Calculated properties

When zinc-blende MnSe (F-43m) is calculated with HSE06 hybrid DFT, the calculated lowest direct bandgap is 3.30 eV and the calculated density is 4.32 g/cc. In experiments on MnSe (F-43m), the band gap is 3.4 eV (film). In experiments on MnSe (Fm-3m), the density is 5.55 g/cm³ (288 K).